Calculated properties

With r2SCAN with HSE06 band edges, we obtain for a native S interstitial (S_i) in Zn4SeS3 (space group P-43m) (optimal growth conditions for forming the defect) a defect formation energy at the valence band maximum (q = +3) of 2.73 eV, a defect formation energy at the valence band maximum (q = +2) of 1.82 eV, a defect formation energy at the valence band maximum (q = +1) of 1.77 eV, a defect formation energy at the valence band maximum (q = 0) of 2.26 eV, a defect formation energy at the valence band maximum (q = -1) of 5.67 eV and a defect formation energy at the valence band maximum (q = -2) of 7.83 eV.
Calculations on interstitial H in Sr4Ta2O9 (space group P63/m) with hybrid DFT (HSE06) yield a (+/-) transition level above the valence band of 3.92 eV and a (+/-) transition level below the conduction band of 1.97 eV.
With DFT (r2SCAN), we obtain for La2NiRhZn4(001) (space group Amm2) (half a plane of La termination above La, 2 Zn and Rh) a WF of 2.48 eV.
Experimentally, CdS (P63mc) has an electron affinity of 4.5 eV (approximate value). With hybrid DFT (HSE06), we obtain for wurtzite CdS(11-20) (space group P6_3mc) (CdS termination above CdS, from the bulk band edges) an electron affinity χ of 4.42 eV.
Calculations on Ru on Ba's site in tetragonal BaTiO3 (space group P4mm) with r2SCAN with HSE06 band edges (remark: further charges may be stable; By its imaginary polar vibration the perfect crystal would distort at 0 K, and these numbers are for the undistorted form) yield a (4+/2+) transition level above the valence band of 1.28 eV, a (4+/2+) transition level below the conduction band of 2.04 eV, an acceptor ionization energy (0/-) of 2.96 eV, a (0/-) acceptor level below the conduction band of 0.35 eV, a (-/2-) double acceptor level above the valence band of 3.17 eV and a (-/2-) double acceptor level below the conduction band of 0.14 eV.
Calculations on a dilute Cr solute in rutile IrO2 with DFT (r2SCAN) (remark: it replaces Ir; with a chemical potential of -0.65 eV for the replaced atom) yield a dissolution energy from the elemental solute of -4.45 eV.
Calculations on a F-on-Te substitution (F_Te) in MgZnTe2 (space group I-42d) with r2SCAN+rVV10 with HSE06 band edges yield a (+/-) transition level above the valence band of 1.66 eV and a (+/-) transition level below the conduction band of 1.13 eV.
Calculations on a native La interstitial (La_i) in La4Al2O9 (space group P2_1/c) with hybrid DFT (HSE06) yield an acceptor ionization energy (0/-) of 5.48 eV and a (0/-) acceptor level below the conduction band of 0.23 eV.
Calculations on a Ta-on-W substitution (Ta_W) in I-Cu2WS4 with hybrid DFT (HSE06) yield an acceptor ionization energy (0/-) of 0.47 eV and a (0/-) acceptor level below the conduction band of 1.86 eV.
When FeNbF6 (P-1) is measured, the volume is 14.52 Å³/atom (diffraction). Calculations on FeNbF6 (space group P-1) with r2SCAN+U yield a volume of 14.3 Å3/atom.
Calculations on wurtzite-derived CdGeN2(110) (CdN termination above Cd) with DFT (r2SCAN) yield an E_surf of 1.88 J m-2.
With DFT (r2SCAN), we obtain for the (010) surface of Y4GaCBi (space group Cmcm) (ending in Y over Y and Bi) an E_surf of 0.61 J m-2.